Calculated properties

## La2Pd2Bi (P4/mbm)
PBE results
lowest ω_opt(Γ) (< 0 if imaginary): 52.14 cm⁻¹

## orthorhombic MgCaF₄ (Cmcm, #63)
PBE0@PBE results
calculated energy band gap: 8.77 eV

## Ca2ZrFeO6 (Fm-3m), on the lattice of Ba2ZrFeO6
PBE results
maximum site-projected spin moment: 3.188 Bohr magnetons

## orthorhombic VTaS₅ (Cmmm, #65)
r²SCAN results
calculated energy band gap: 0.00 eV

## D03 Mn3Ga (Fm-3m), on the lattice of Ru3Ga
r²SCAN results
density of states within about 0.2 eV of the Fermi energy: 0.859 states/eV per atom
Fermi velocity averaged over the Fermi surface: 3.507 10⁵ m/s
spin polarization near the Fermi level: -51.26 %
maximum site-projected spin moment: 3.681 Bohr magnetons
measured: unstrained Mn3Ga (I4/mmm): ordered moment 3 μB (powder, for Mn, neutron diffraction)

## tetragonal NiPtCo₂ (P4/mmm, #123)
r²SCAN results
density of states within about 0.2 eV of the Fermi energy: 0.778 states/eV per atom
Fermi velocity averaged over the Fermi surface: 3.855 10⁵ m/s
spin polarization near the Fermi level: -64.84 %
maximum site-projected spin moment: 2.136 Bohr magnetons

## orthorhombic SnCuAg₂ (Pmm2, #25), +2% biaxial strain in the (010) plane
PET-OMAD-S (machine-learned potential) results
strain energy per atom: 4.941 meV/atom
average in-plane stress (tensile positive): 2.318 GPa

## rhombohedral ZnCdO₂ (R3m, #160), +2% uniaxial strain along [0001]
PBE results
cell volume per atom: 14.7 Å³/atom

## monoclinic manganese phosphorus triselenide (C2/m, #12)
r²SCAN results
remark: doubtful: it includes the strain energy of another functional's geometry
ΔE_f: -0.51 eV atom⁻¹

## CdHg5Te6 (P31m), +2.25% shear strain between [1-100] and [0001]
Stillinger-Weber (force field) results
shear stress component: 0.310 GPa

## SnSSe, sheet, -0.75% uniaxial strain in its plane, at right angles to a shortest lattice vector
HSE06@PBE results
remark: doubtful
EA: 5.26 eV

## tetragonal Ti₂ZrPb₃O₉ (P4mm, #99), -0.75% biaxial strain in the (001) plane
SevenNet-l3i5 (machine-learned potential) results
strain energy per atom: 0.552 meV/atom
average in-plane stress (tensile positive): -0.842 GPa

## cubic tin nitride (I4̄3d, #220)
PBE results
Hill-averaged shear modulus G_H: 43.66 GPa
aggregate Young's modulus Y (VRH): 111.1 GPa
C11: 107.6 GPa
C12: 68.32 GPa
C44: 73.95 GPa
measured: Sn3N4 (γ, spinel, Fd-3m): shear modulus 64 GPa (nanoindentation)

## tetragonal lead metastannate (P4mm, #99)
GW (G₀W₀@PBE) results
calculated E_g^dir: 3.337 eV
measured: PbSnO3 (Fd-3m): band gap 2.8 eV (powder, UV-vis diffuse reflectance)

## FeCr2S2Se2 (C2/m), -1.6% biaxial strain in the (001) plane
MACE-MPA-0 (machine-learned potential) results
cell volume per atom: 17.4 Å³/atom

## tetragonal AlCoNiTi (P4mm, #99)
MACE-MPA-0 (machine-learned potential) results
ΔE_f: -0.54 eV atom⁻¹

## monoclinic SnSi₅C₆ (Pm, #6), +0.75% biaxial strain in the (001) plane
PET-MAD-S 1.6 (machine-learned potential) results
cell volume per atom: 11.4 Å³/atom

## monoclinic Pt₃RhO₈ (P2/m, #10)
vdW-DF2 results
cell volume per atom: 11.8 Å³/atom

## rocksalt scandium nitride (Fm3̄m, #225)
MS2 results
cell volume per atom: 11.4 Å³/atom
measured: volume 11.46 Å³/atom (diffraction)

## WSSe, nanosheet, +1.6% biaxial strain in its plane
r²SCAN results
remark: without LO-TO splitting
top zone-centre optical mode: 412 cm⁻¹

## lead selenide, nanosheet, +1% uniaxial strain in its plane, at right angles to a shortest lattice vector, other dimensions held
r²SCAN results
E_vac − E_VBM: 4.65 eV

## Co3Ni4Cu3 (P3m1), +1% biaxial strain in the (0001) plane
EAM (force field) results
cell volume per atom: 11.5 Å³/atom

## rhombohedral Ti₂RuBiO₆ (R3, #146)
PBEsol results
density of states within about 0.2 eV of the Fermi energy: 0.350 states/eV per atom

## trigonal Ni₂CoSi₆ (P3̄m1, #164), +1.5% biaxial strain in the (0001) plane, other dimensions held
revPBE results
density of states within about 0.2 eV of the Fermi energy: 0.228 states/eV per atom
strain energy per atom: 6.645 meV/atom
average in-plane stress (tensile positive): 4.939 GPa

## rhombohedral Ga₂BiLaO₆ (R32, #155)
PBE results
hole eff. mass (directional harmonic avg.): 1.533 m₀

## GaSbSe₂Te, nanosheet, +1.5% biaxial strain in its plane
PBEsol results
strain energy per atom: 3.109 meV/atom
average in-plane stress (tensile positive): 1.335 N/m

## monoclinic Cr₂Hg₄As₃I₃ (Pm, #6), spins ferromagnetic
PBEsol results
calculated energy band gap: 0.00 eV

## cubic AlB₃As₄ (P4̄3m, #215)
PET-OMAD-S (machine-learned potential) results
remark: without LO-TO splitting
top zone-centre optical mode: 641 cm⁻¹

## cubic Ta₆GeSi (Pm3̄, #200), -2% biaxial strain in the (001) plane
MACE-MPA-0 (machine-learned potential) results
strain energy per atom: 20.16 meV/atom
average in-plane stress (tensile positive): -10.48 GPa

## orthorhombic HgVLu (Fmm2, #42), -1% biaxial strain in the (010) plane
PBEsol results
a-axis length: 4.918 Å
b: 5.002 Å
lattice parameter c: 9.729 Å
ρ: 11.84 g/cm³
nearest-neighbor distance averaged over all atoms: 2.897 Å
distance from lutetium to the closest atom in its first coordination shell: 2.948 Å

## Ta3VC4 (P21/m)
PBEsol results
density of states within about 0.4 eV of the Fermi energy: 0.380 states/eV per atom

## rhombohedral ScSbSe₂Te (R3m, #160)
PET-OMAD-S+D3(BJ) (machine-learned potential) results
cell volume per atom: 25.0 Å³/atom